Formula  Symmetry  Case  Method  Remark  Result  experiment
VMoF6  R-3  -  GGA-PBEsol  -  largest spin moment on one atom 2.252 μB  -
TlCoCl3  P63/mmc  spins up-up-down-down  HSE  -  largest spin moment on one atom 2.623 μB  -
Tl2MnSiS4  I-42m  on the lattice of Tl2MnSiSe4  HSE  -  largest spin moment on one atom 4.557 μB  -
SrCuCrS3  P21/m  ++−− spin pattern  GGA-PBEsol  -  largest spin moment on one atom 2.712 μB; energy relative to the parallel start 37.66 meV per Cr atom  -
MnZnGa4O8  F-43m  (111) biaxial strain, ε = +1%  GGA-PBEsol  -  largest spin moment on one atom 4.364 μB; energy relative to the unstrained cell 2.031 meV/atom; mean in-plane stress, positive in tension 3.307 GPa  -
Ba3Mn2O7  Imm2  -  LAK  -  largest spin moment on one atom 2.860 μB  -
CoGa2S4  I-4  spins parallel  MN15-L  -  largest spin moment on one atom 2.487 μB  -
CuCoRhF6  P312  magnetic ordering: UUD  GGA-PBEsol  -  largest spin moment on one atom 2.618 μB; energy relative to the parallel start -1.176 meV per Co atom  -
RuAgF6  R-3  uniaxially strained by +2.4% along [0001]  PBEsol0  -  largest spin moment on one atom 2.254 μB  -
wolframite-type FeNbO4  -  -  LDA+U  -  largest spin moment on one atom 4.202 μB  -
BaMn2NP  Cmcm  under 5 GPa  mBEEF  not the ground state; doubtful: the result may owe much to the strain of another method's geometry  largest spin moment on one atom 2.296 μB  -
Gd2ScO2  I4/mmm  -  HSE  -  largest spin moment on one atom 6.934 μB  -
SrOsF6  R-3m  with the lattice vectors of BaOsF6  HSE  -  largest spin moment on one atom 1.252 μB  -
hexagonal Gd2O2S  P-3m1  (11-20) biaxial strain, ε = +1.5%  r²SCAN  -  largest spin moment on one atom 6.754 μB  unstrained Gd2O2S (P-3m1): ordered moment 6.78 μB (powder, for Gd, 1.8 K, magnetisation plateau above 12 T)
PbOsF6  R-3m  -  GGA-PBEsol  -  largest spin moment on one atom 1.135 μB  -
ε-Co3N  -  +1.6% (10-10) biaxial strain, out-of-plane dimension fixed  HSEsol  -  largest spin moment on one atom 1.488 μB  -